DFT results

With DFT-r2SCAN, we obtain for La$_2$Ge$_2$Se (R-3m, #166) (strained +2.25% in shear between [0001] and [11-20]) a ⟨d$_{NN}$⟩ of 2.874 angstrom, a shortest La–X distance (X in the first shell) of 3.113 angstrom and a longest La–neighbour distance in the first coordination sphere of 3.379 angstrom. With DFT-PBEsol, we obtain for Pd$_2$AuCu (P4/mmm, #123) an enthalpy of formation of -0.09 eV/atom. With DFT (LDA), we obtain for ZnPbSn$_2$P$_3$Sb (P1, #1) a lowest zone-center optical phonon frequency (negative if imaginary) of 54.44 cm-1. With PET-OMAD-S (machine-learned potential), we obtain for MgHg$_5$S$_5$Se (Cm, #8) a bulk modulus of 56 GPa. Calculations on infinite-layer SrCuO$_2$ (P4/mmm, #123) (+1.2% strain applied along the [110] axis) with LAK yield an atomic volume of 13.8 Å^3/atom. With N12, we obtain for antiperovskite Ti3InC (Pm-3m) an atomic volume of 14.7 Å^3/atom. Calculations on PtSnS$_2$Te$_2$ (P3m1, #156) with DFT (LDA) (remark: doubtful: it relaxed to a cell whose proportions differ from the given one's by over 8%) yield an atomic volume of 23.2 Å^3/atom. Calculations on Ta$_2$WRu (Fm-3m, #225) with OFR2 yield an enthalpy of formation of -0.28 eV/atom. With DD-RSH-CAM, we obtain for Al$_6$P$_5$As (Pmm2, #25) (same cell size and shape as Ga$_6$P$_5$As) a computed energy gap of 2.13 eV. Calculations on AgTi5 (P-6m2) with r2SCAN-L yield a DOS near E$_F$ (about ±0.2 eV) of 1.079 states/eV per atom. With DFT-r2SCAN, we obtain for BeAg2PbS4 (I-4) (remark: doubtful) an orientationally averaged effective hole mass (harmonic average) of 0.821 mₑ. With DD-PBE0+SOC, we obtain for Ba$_2$In$_2$O$_5$ (Ima2, #46) ((001) biaxial strain, ε = -1%) a computed lowest direct bandgap of 2.878 eV. Experiment gives Ba2In2O5 (Ima2) an optical gap of 2.94 eV (at an unstated temperature, by diffuse reflectance spectroscopy, on a polycrystal). Calculations on CuSiO$_3$ (R-3, #148) with DFT-r2SCAN yield a mass density of 5.241 g/cm^3, a ⟨d$_{NN}$⟩ of 1.809 angstrom, a unit-cell edge length a of 4.718 angstrom, a unit-cell edge length c of 13.77 angstrom and an avg. NN distance at the Cu site (3 neighbors) of 1.998 angstrom. With SG4, we obtain for HgB$_2$C$_8$N$_8$ (P-3m1, #164) (remark: doubtful: it includes the strain energy of another functional's geometry) an enthalpy of formation of 0.44 eV/atom. With TM, we obtain for ScSnTe (P4/nmm, #129) ((001) biaxial strain, ε = -0.5%) a DOS near E$_F$ (about ±0.2 eV) of 0.478 states/eV per atom, a total energy per atom referenced to zero strain of 0.686 meV atom⁻¹ and a half-trace of the in-plane stress tensor (compression negative) of -0.802 GPa. With DFT-r2SCAN, we obtain for Y$_2$Sc$_2$Si$_2$N (I4/mmm, #139) (same cell size and shape as Y$_2$Sc$_2$Ge$_2$N) a DOS near E$_F$ (about ±0.2 eV) of 0.799 states/eV per atom. Calculations on ordered Ba$_{0.5}$Sr$_{0.5}$Ag$_2$GeSi (Amm2, #38) (+4.5% biaxial strain parallel to (001), zero out-of-plane strain) with DFT-r2SCAN (remark: without LO-TO splitting) yield a highest-frequency Γ mode without LO–TO splitting of 281 cm-1. With DD-RSH-CAM, we obtain for 2H-CuAlO2 (P63/mmc) a computed lowest direct bandgap of 5.090 eV. Calculations on LaCo$_3$Pd$_2$ (Cmmm, #65) (-3% strain applied along the [010] axis) with HISS (remark: doubtful: the cells may be in different spin or electronic states, so their differences needn't come from the stated change) yield a DOS near E$_F$ (about ±0.2 eV) of 0.394 states/eV per atom, a spin polarization around the Fermi energy of -34.62 %, a maximum spin magnetic moment on a single atom of 2.254 Bohr magnetons, a total energy per atom referenced to zero strain of 7.142 meV atom⁻¹ and a uniaxial tensile stress (negative in compression) of -1.577 GPa. With DFT-HSE06, we obtain for HfW (Fd-3m, #227) a lowest zone-center optical phonon frequency (negative if imaginary) of 105.8 cm-1. Calculations on NaGeAs (R3m) with N12 yield a lowest zone-center optical phonon frequency (negative if imaginary) of 102.0 cm-1. With DFT-HSE06, we obtain for Ge3Sn11 (R3m) a computed energy gap of 0.00 eV. Calculations on In$_4$NP$_3$ (R3m, #160) with PET-OMAD-S (machine-learned potential) (remark: without LO-TO splitting) yield a highest-frequency Γ mode without LO–TO splitting of 500 cm-1. Calculations on ordered GaAs$_{0.4}$Sb$_{0.6}$ (R3m, #160) with DFT-r2SCAN (remark: doubtful) yield a c-axis phonon thermal conductivity κ$_{ph}$ at T = 300 K of 15.08 W m-1 K-1. With DFT-PBEsol, we obtain for Mn2AlB2 MAB phase (Cmmm) a net magnetic moment μ of 0.13 μB/atom. With DFT-HSE06, we obtain for Mg$_3$BeSe$_2$Te$_2$ (R3m, #160) (remark: without LO-TO splitting) a highest-frequency Γ mode without LO–TO splitting of 472 cm-1. Calculations on Mg$_2$ZnO$_3$ (P-3m1, #164) with DFT-r2SCAN (remark: without LO-TO splitting) yield a highest-frequency Γ mode without LO–TO splitting of 635 cm-1. Calculations on W$_7$Ir (Pm-3, #200) with DFT-r2SCAN yield a computed energy gap of 0.00 eV. With r2SCAN+SOC, we obtain for Y$_3$AsBi$_2$ (P-3m1, #164) an atomic volume of 29.0 Å^3/atom. Calculations on Ti$_3$AgGa$_2$ (P4/mmm, #123) with r2SCAN+D3(BJ) yield an atomic volume of 15.5 Å^3/atom. Calculations on SrLiBi (P-6m2, #187) with optB88-vdW yield an enthalpy of formation of -0.79 eV/atom. With DFT-PBEsol, we obtain for MgSnN$_2$ (Cm, #8) (remark: doubtful) an orientationally averaged effective hole mass (harmonic average) of 1.372 mₑ.